Calculated properties

Formula; Space group; expt.; Theory; Remark; Result
CsMnBr₃ (cesium manganese tribromide); Pm3̄m, cubic; CsMnBr3 (P63/mmc): ordered moment = 3.3 μB (for Mn, extrapolated to 0 K, by neutron scattering); DFT (PBEsol); -; "hole eff. mass (directional harmonic avg.) 0.735 m_e; maximum local spin moment 4.166 μB"
YRu2Li3; P6/mmm; -; DFT (PBEsol); -; "c13 29.62 GPa; c33 114.9 GPa; c44 30.04 GPa; maximum local spin moment 0.266 μB; Poisson's ratio (Hill) 0.376"
TiWAlC; P-3m1; -; DFT (PBEsol); -; mean atomic volume 13.3 Å3/atom
LaPtSbO6; P-31c; -; SevenNet-0 (machine-learned potential); -; "Voigt–Reuss–Hill shear modulus 41.72 GPa; Hill-averaged Young's modulus 112.3 GPa; ω_max(Γ) of the simulation cell 623.3 1/cm; relative energy vs. P312 ordering -0.615 meV per atom; Poisson's ratio (Hill) 0.346; longitudinal wave velocity of the polycrystalline aggregate 4.991 km s⁻¹"
BiMnO₃ (bismuth manganite); R3m, rhombohedral; -; CHGNet 0.3.0 (machine-learned potential); -; mean atomic volume 13.0 Å3/atom
CSe₂ (carbon diselenide); P4₂/mnm, tetragonal; -; rVV10; -; calculated band-gap energy 1.90 eV
Bi₂CdGa; Fm3̄m, cubic; -; DFT (PBEsol); doubtful; "average DOS within approximately ±0.2 eV of the Fermi level 0.474 states/eV per atom; Fermi-surface average of v_F 9.883 10⁵ m/s"
BiGaIn₆; P4/mmm, tetragonal; -; MACE-MPA-0 (machine-learned potential); -; "c11 33.32 GPa; c12 33.19 GPa; c13 33.00 GPa; c33 38.37 GPa; c44 6.53 GPa"